Yb2OS2 [P21/c], (010) surface, 13.4 Å film by hybrid DFT (HSE06) (remark: 4f levels left out) => conduction band minimum below the vacuum level 2.97 eV
Ir5InGa4 [P4/mmm], (1 1 0)-oriented surface, t_film = 8.5 Å by DFT (LDA) => theoretical band-gap energy 0.00 eV
B11 TiAu, point defect Al_Ti, 1 of 16 replaced by hybrid DFT (HSE06) => average DOS within approximately ±0.4 eV of the Fermi level 0.403 states/eV per atom
HfSHBr, point defect In_Hf in a sheet, 1 of 9 replaced by DFT (PBEsol) (remark: doubtful) => WF 6.39 eV
Nb2Sn3S6Se4 [Cm] by rVV10 => ΔH_f -0.63 eV atom⁻¹
Cu2HfP2 [C2/m] by PET-OMat-S (machine-learned potential) => mean atomic volume 15.4 Å^3/atom
Zn2SSe [I-42d] by WC (remark: doubtful: it includes the strain energy of another functional's geometry) => ΔH_f -0.75 eV atom⁻¹
Rh2Ni3, (0001) slab, ~10 Å thick ({111} of the parent cubic lattice), outermost Ni replaced by Pt by PBEsol+SOC => theoretical band-gap energy 0.00 eV
BaRh2In [P63/mmc], (10-10) surface, 12.0 Å film by DFT (r2SCAN) => average DOS within approximately ±0.2 eV of the Fermi level 0.565 states/eV per atom
Zr3S2Se4 [C2/m] by HSE06+D3(BJ) => theoretical band-gap energy 1.07 eV
PtPdTe3Se [P3m1], atomically thin sheet, 2 layers thick by HSE06+D3(BJ) => theoretical band-gap energy 0.00 eV
TiRu3P2 [Pmc21], neutral point defect V_Ru (site 2 of 3), 24-atom simulation cell by vdW-DF3-opt1 => average DOS within approximately ±0.4 eV of the Fermi level 0.614 states/eV per atom
Mg2Cd2TeSe3 [C2] by hybrid DFT (HSE06) => ΔH_f -1.01 eV atom⁻¹
Ca2CrNbO6 [P21/c], (0 1 0)-oriented surface, t_film = 11.0 Å by hybrid DFT (HSE06) (remark: not the ground state) => magnetic moment per atom 0.30 μ_B/atom
chalcopyrite magnesium silicon diphosphide [I-42d], point defect S_P, 1 of 20 replaced by vdW-DF2 (remark: doubtful: it includes the strain energy of another functional's geometry) => substitutional energy 0.52 eV
Zr5Te6 [P-3m1], Bi substituting for Zr (site 2 of 4), 1 in 15 by DFT (r2SCAN) => average DOS within approximately ±0.4 eV of the Fermi level 0.559 states/eV per atom
Sc4Au3Ge [R-3m], neutral point defect V_Au (next to 3 Au, 3 Ge and 8 Sc), 32-atom simulation cell by BEEF-vdW => average DOS within approximately ±0.4 eV of the Fermi level 0.907 states/eV per atom
Rb2PdCl4F2 [C2/m], point defect Ni_Pd, 1 of 4 replaced by DFT (r2SCAN) => a-axis length 11.79 Å, lattice constant b 6.769 Å, cell length c 6.894 Å, average bond length at the dopant site (2 nearest neighbors) 1.794 Å, relative variation of the volume per atom -0.937 %
Ti3Ir2NiGa3 [P-62m], (10-10)-oriented surface, t_film = 18.4 Å by DFT (PBEsol) => theoretical band-gap energy 0.00 eV
Ba2SrAlO [P4/mmm] by MACE-MPA-0 (machine-learned potential) (remark: doubtful: the cell and its end members may not have kept one structure) => mixing energy relative to Ba3AlO and Sr3AlO in the Pm-3m structure 3.148 meV/atom
Bi2Ge3O9 [P63/m], point defect Nb_Ge, 1 of 6 replaced by r²SCAN+D3(BJ) => theoretical widest band gap in the vicinity of the Fermi level 3.474 eV, theoretical gap between the highest occupied and lowest unoccupied levels 0.000 eV
CaNi4AsP2 [P4/mmm], neutral point defect P_As, 32-atom cell, chemical potentials of the pure elements by MACE-MPA-0 (machine-learned potential) => defect formation energy -0.69 eV
Y2ScInN4 [Pmm2] by DD-RSH-CAM => theoretical widest band gap in the vicinity of the Fermi level 1.770 eV, theoretical gap between the highest occupied and lowest unoccupied levels 1.770 eV
Ta4SnC2As [P-6m2] by HISS => theoretical band-gap energy 0.00 eV
BaCu4P2 [C2/m] by DFT (r2SCAN) => mean atomic volume 17.3 Å^3/atom
Mo3B2 [P4/mbm], point defect Nb_Mo (12-fold site), 1 of 18 replaced by DFT (PBEsol) => average DOS within approximately ±0.4 eV of the Fermi level 0.519 states/eV per atom
Mo2Sn2Se7S [Pm] by rev-vdW-DF2 => mean atomic volume 23.2 Å^3/atom
InAl4As3Sb2 [Imm2], (100) surface, 8.4 Å film by PBEsol+D3 => theoretical direct band gap 1.129 eV
stannite Cu2CdGeSe4 [I-42m] by LC-ωPBE => theoretical widest band gap in the vicinity of the Fermi level 5.229 eV, theoretical gap between the highest occupied and lowest unoccupied levels 5.229 eV; vs experiment: band gap = 1.29 eV (300 K)
Sr2OTe [Cmcm] by DFT (PBEsol) => mean atomic volume 27.7 Å^3/atom
HfTe4 [P4/mcc], (1 1 0)-oriented surface, t_film = 18.4 Å by DFT (r2SCAN) => average DOS within approximately ±0.2 eV of the Fermi level 0.159 states/eV per atom
PdTeO3 [P21/m], atomically thin sheet, 1L nanosheet by r²SCAN+rVV10 => ΔH_f -0.73 eV atom⁻¹